[GFN1-xTB (tight binding)] ordered AlP0.5As0.5 (space group Pm, No. 6): shear modulus (Hill average) = 33.53 GPa, Young's modulus (Hill average) = 86.57 GPa, Poisson's ratio (Hill average) = 0.291, Vickers hardness (empirical estimate) = 5.063 GPa
[PBE] InGa2PAs2 (space group P3m1): lattice constant a = 4.107 Å, lattice constant c = 10.12 Å
[PBE] potassium yttrium sulfide (KYS2) (space group R-3m, No. 166), As_S, 12.5% As-doped: net spin moment of the cell = 0.940 μB, largest spin moment on one atom = 0.278 μB
[PBEsol] orthorhombic platinum silicide, (010) facet, d_slab = 7.2 Å: work function = 4.94 eV; vs experiment: PtSi (Pnma): work function 4.97 eV
[MACE-MPA-0 (machine-learned potential)] WTaSe3Te (space group P3m1), Ga substituting for W, 1 in 4 (remark: doubtful: it includes the strain energy of another functional's geometry): substitution energy = 1.64 eV
[SevenNet-l3i5 (machine-learned potential)] antiperovskite Sc3InN (space group Pm-3m): shear modulus (Hill average) = 57.61 GPa, Young's modulus (Hill average) = 142.8 GPa, elastic constant C11 = 189.2 GPa, elastic constant C12 = 42.66 GPa, elastic constant C44 = 49.01 GPa
[PBEsol] nickel disilicide (NiSi2) (space group Fm-3m, No. 225), Cu_Ni, 12.5% Cu-doped: lattice constant a = 5.421 Å, mean distance from the doped site to its 8 nearest neighbours = 2.387 Å, change in volume per atom = 1.653 %
[PBE] Bi2 Cl5 F1 (space group I4/mmm, No. 139): volume = 37.4 Å³ per atom
[PBEsol] Hf1 N8 Pb2 Si3 (space group C2, No. 5): volume = 12.5 Å³ per atom
[MACE-MPA-0+D3(BJ) (machine-learned potential)] ordered TiNCl0.5Br0.5 (space group Pmm2, No. 25): formation energy = -1.64 eV per atom
[r2SCAN+D3(BJ)] barium copper arsenide (BaCu2As2) (space group I4/mmm, No. 139), (100) facet, d_slab = 8.4 Å: surface energy = 0.88 J/m²
[PBEsol] As1 Ba1 P1 Pd2 (space group P4mm, No. 99), Sr_Ba, 25% Sr-doped: lattice constant a = 4.259 Å, mean distance from the doped site to its 16 nearest neighbours = 3.426 Å
[PBE0@PBE] CdZnSe2 (space group P3m1), (11-20) surface, 4.2 Å film: calculated smallest direct gap = 3.958 eV; vs experiment: bulk CdZnSe2 (alloy, F-43m): band gap 2.1 eV (experimental value quoted from Adachi's 2009 compilation)
[PBE0@PBE] hexagonal La2O2S (space group P-3m1), (11-20) surface, 8.1 Å film: ionization energy = 5.32 eV
[PBEsol] Bi3 Sb1 Se2 Te4 (space group Cm, No. 8), As_Te (next to 3 Bi), 25% As-doped: lattice constant a = 19.35 Å, lattice constant b = 4.240 Å, lattice constant c = 7.291 Å, mean distance from the doped site to its 3 nearest neighbours = 2.838 Å, change in volume per atom = -5.149 %
[SCAN] ordered Ge0.5Si0.5O2 (space group I41md, No. 109), Sn_Ge, 1/6 substitution (remark: doubtful: it includes the strain energy of another functional's geometry): substitution energy = 1.14 eV
[r2SCAN+rVV10] Pt3Se2Te4 (space group Cm): density of states within about 0.4 eV of the Fermi level = 0.283 states/eV per atom
[PBEsol] barium aluminum tantalate (Ba2AlTaO6) (space group P4/mmm, No. 123), Ge_Al, 1/4 substitution (remark: doubtful): net spin moment of the cell = 0.108 μB, largest spin moment on one atom = 0.021 μB
[LDA] HfZrS4 (space group C2/m), sheet, 1 layer: electron affinity = 5.60 eV
[PBEsol] Ca6N2AsP (space group Pmn21): mean distance from P to its 12 nearest neighbours = 3.328 Å
[PBEsol] ordered Sn0.75Si0.25O2 (space group C2/m, No. 12): formation energy = -1.93 eV per atom
[MACE-MPA-0 (machine-learned potential)] titanium niobium oxide (TiNbO4) (space group Cmmm, No. 65), (100) facet, d_slab = 13.1 Å: surface energy = 0.52 J/m²
[PBEsol] chalcopyrite cadmium germanium arsenide, (110) facet, d_slab = 4.2 Å: electron affinity = 4.39 eV
[LDA] NbPSe (space group Immm), (001) surface, 6.2 Å film: density of states within about 0.2 eV of the Fermi level = 0.537 states/eV per atom
[LDA] rutile tin dioxide, V_Sn^0, biaxially strained by +3% in the (001) plane, cell of 24 atoms: net spin moment of the cell = 3.926 μB, largest spin moment on one atom = 0.497 μB
[PBE] SnGeO4 (space group P-421m), Bi substituting for Sn, 1 in 4 (remark: doubtful: it includes the strain energy of another functional's geometry): substitution energy = 2.87 eV
[PBEsol] C2 Hf1 Si1, thin (11-20)-oriented layer, ca. 10 Å thick, in the ordered crystal's own setting, outermost Hf sites occupied by Ti: electron affinity = 3.56 eV
[PBE] zirconium titanium nitride (ZrTiN) (space group Pmn21, No. 31), (100) facet, d_slab = 6.4 Å: surface energy = 2.21 J/m²
[LDA] Ca3 F6 Mg1 O1 (space group Pmn21, No. 31) (remark: doubtful): hole mass (harmonic mean over directions) = 8.369 m_e
[LDA] CrTaN2 (space group Cm), (010) surface, 4.1 Å film (remark: not the ground state; doubtful: it includes the strain energy of another functional's geometry): surface energy = 1.97 J/m²
[r²SCAN] ordered Cd0.5Zn0.5Se0.5Te0.5 (space group R3m, No. 160): lattice constant a = 4.332 Å, lattice constant c = 21.18 Å
[PBEsol] tantala (Ta2O5) (space group Cmmm, No. 65): formation energy = -2.91 eV per atom; vs experiment: Ta2O5 (β, orthorhombic): formation enthalpy -2045.3 kJ/mol, or -3.0283 eV/atom